{"compound": "Na2SiO3", "space_group": "Cc, no. 9", "method": "hybrid DFT (HSE06)", "calculated minimum direct band gap [eV]": 5.84}
{"compound": "B1 BaS", "method": "hybrid DFT (HSE06)", "calculated minimum direct band gap [eV]": 3.25, "calculated electronic band gap Eg with SOC included [eV]": 3.07, "lab value": "smallest direct gap 3.94 eV (NaCl type, single crystal, 2 K, direct gap at X point), band gap 4.0 eV"}
{"compound": "NbTlF6", "space_group": "R-3, no. 148", "method": "hybrid DFT (HSE06)", "calculated minimum direct band gap [eV]": 4.98}
{"compound": "Ca2O3", "space_group": "P2/c, no. 13", "method": "hybrid DFT (HSE06)", "calculated minimum direct band gap [eV]": 5.40}
{"compound": "PtSrTe", "space_group": "P2_13, no. 198", "method": "hybrid DFT (HSE06)", "calculated minimum direct band gap [eV]": 0.42, "calculated electronic band gap Eg with SOC included [eV]": 0.31}
{"compound": "GaTlO3", "space_group": "Pna2_1, no. 33", "method": "hybrid DFT (HSE06)", "calculated minimum direct band gap [eV]": 1.68, "calculated electronic band gap Eg with SOC included [eV]": 1.61, "mass per unit volume [g/cc]": 8.10, "signed distance to the hull of all other phases (positive above) [meV/atom]": 53}
{"compound": "Ruddlesden-Popper SnBa2O4", "space_group": "I4/mmm, no. 139", "method": "hybrid DFT (HSE06)", "calculated minimum direct band gap [eV]": 4.72}
{"compound": "GeSe2", "space_group": "P4_2/nmc, no. 137", "method": "hybrid DFT (HSE06)", "calculated minimum direct band gap [eV]": 1.88, "calculated electronic band gap Eg with SOC included [eV]": 1.88, "lab value": "GeSe2 (P21/c): band gap 2.74 eV (at an unstated temperature); GeSe2 (amorphous): optical gap 2.1 eV (298 K)"}
{"compound": "Be2Si3CN4", "space_group": "P-4m2", "method": "hybrid DFT (HSE06)", "calculated minimum direct band gap [eV]": 3.39, "mass per unit volume [g/cc]": 3.28, "signed distance to the hull of all other phases (positive above) [meV/atom]": 35}
{"compound": "beta-AlAgO2", "method": "DFT (r2SCAN)", "calculated minimum direct band gap [eV]": 1.49}
{"compound": "SrSiN2", "space_group": "P21/c", "method": "hybrid DFT (HSE06)", "calculated minimum direct band gap [eV]": 4.22, "calculated electronic band gap Eg with SOC included [eV]": 4.08, "lab value": "optical gap 4.2 eV (roughly, at an unstated temperature)"}
{"compound": "Yb(OH)Cl", "space_group": "P63mc", "method": "hybrid DFT (HSE06)", "calculated minimum direct band gap [eV]": 2.43, "calculated electronic band gap Eg with SOC included [eV]": 1.76}